First-principles data

Experiment gives unstrained RuGe (B20 cubic, P213) a band gap of 0.15 eV (ceramic, electrical resistivity). HSE06 predicts that B20 RuGe (-0.75% strain applied along the [001] axis) (remark: doubtful) has a theoretical band gap of 0.57 eV.
HSE06 gives SnNa2MgTe4 (I-4, No. 82) (remark: doubtful: it relaxed to a cell whose proportions differ from the given one's by over 8%) an elastic Debye temperature of 125.5 K.
rev-vdW-DF2 gives ordered NiTe0.5Se1.5 (C2/m, No. 12) a density of states within about 0.4 eV of the Fermi level of 0.532 states/eV per atom.
PET-OMat-S (machine-learned potential) gives FeCoPd6 (P4/mmm) (-0.75% biaxial strain in the (001) plane) a volume of 14.5 Å³/atom.
BLYP predicts that Ni7Cu2 (P-62m) has a magnetic moment of 0.40 μB/atom.
PBEsol predicts that IrTiSr2O6 (C2/m, No. 12) (remark: without LO-TO splitting) has a highest zone-center phonon of 810 cm-1.
PBEsol+DMFT predicts that LaPd2Ga (P63/mmc) has a largest lasting moment of a d shell in the paramagnet of 0.012 μB, a largest instantaneous moment of a d shell of 0.738 μB and a mass enhancement of the quasiparticles of 1.009.
PBEsol predicts that HfMn3Ga8 (P3m1) (at 3 GPa) has a volume of 15.2 Å³/atom.
PET-MAD-S 1.6+D3(BJ) (machine-learned potential) predicts that Na2TeF6 (P312, No. 149) has a volume of 14.7 Å³/atom.
SevenNet-l3i5 (machine-learned potential) gives Al3PtCo2 (P4/mmm, No. 123) a volume of 12.6 Å³/atom.
HSE06 predicts that NiPd6 (C2/m, No. 12) has a magnetic moment of 0.48 μB/atom.
r2SCAN predicts that Sc3Co2Al4 (P-6) (spins ferromagnetic) has a magnetic moment of 0.06 μB/atom.
As measured, unstrained Co (fcc, Fm-3m) has a saturation moment per atom of 1.7 μB (approximate value). LDA gives beta-Co (-3% strain applied along the [001] axis) a magnetic moment of 1.48 μB/atom.
LDA gives PtSn2Zr2Se10 (P3m1, No. 156) a theoretical band gap of 0.00 eV.
r2SCAN+D3(BJ) predicts that GaAuSeTe (R3m, No. 160) (lattice fixed to that of TlGaSeTe) has a density of states within about 0.2 eV of the Fermi level of 0.536 states/eV per atom.
PBEsol+D3 gives Cs3H2F (Immm, No. 71) (remark: doubtful) an electron effective mass of 0.65 m_e.
PBEsol predicts that LiAgB2S4 (I-4) has a hole mass (harmonic mean over directions) of 0.975 m_e.
PBEsol gives Hf4BO3 (Pm-3m, No. 221) a bulk modulus of 217 GPa.
PBEsol predicts that Pb3Cu3Se5Te (P3m1, No. 156) has a formation energy of -0.19 eV/atom.
HSE06 gives ordered KSn2Se0.5S3.5 (P1, No. 1) (biaxially strained by +2% in the (010) plane) a theoretical smallest direct gap of 2.850 eV.
r2SCAN gives Nb3Cr2Mo4 (P-3m1) (on the lattice of Nb3W2Mo4) a shear modulus (Hill average) of 73.55 GPa, a Young's modulus (Hill average) of 194.2 GPa, an elastic constant C11 of 274.1 GPa, an elastic constant C12 of 120.2 GPa, an elastic constant C13 of 147.0 GPa and an elastic constant C33 of 245.0 GPa.
SevenNet-l3i5+D3(BJ) (machine-learned potential) gives Al2LaScO6 (P-3m1, No. 164) an elastic constant C44 of 117.0 GPa, a Poisson's ratio (Hill average) of 0.326, a longitudinal speed of sound in a polycrystal of 7.266 km/s, a transverse speed of sound in a polycrystal of 3.691 km/s and an elastic Debye temperature of 541.3 K.
In experiments on MnCo2Si (Fm-3m), the volume is 11.09 Å³/atom (diffraction). PBEsol gives Heusler MnCo2Si (Fm-3m) a volume of 10.7 Å³/atom.
Measurements on Fe (Fm-3m) find a volume of 11.58 Å³/atom (diffraction). PBEsol gives Fe (Fm-3m, No. 225) a volume of 9.9 Å³/atom.
r2SCAN predicts that Al3In3P4As2 (P3m1, No. 156) has a formation energy of -0.50 eV/atom.
vdW-DF-cx gives CoSnF6 (I4/m) (no spin) a theoretical band gap of 0.00 eV.
SG4 predicts that RbAlBiH (P3m1) has a volume of 27.4 Å³/atom.
MACE-MPA-0 (machine-learned potential) predicts that InNi2Ti2 (P4/mbm, No. 127) has a formation energy of -0.41 eV/atom.
HSE06 predicts that FeAsP (P2/m, No. 10) has a volume of 13.5 Å³/atom.
In the lab, unstrained CrSi2 (P6222) shows a smallest direct gap of 0.67 eV (optical absorption). HSE06 predicts that C40 CrSi2 (P6_222, No. 180) (biaxially strained by +1.5% in the (0001) plane) has a theoretical smallest direct gap of 1.566 eV, an energy relative to the unstrained cell of 7.003 meV/atom and a mean in-plane stress, positive in tension of 6.579 GPa.
v2-sregTM gives MnNaCs2H6 (P-3m1, No. 164) (remark: doubtful) a hole mass (harmonic mean over directions) of 7.500 m_e.
r2SCAN gives Al2Pd4La (I4/mmm, No. 139) a formation energy of -0.88 eV/atom.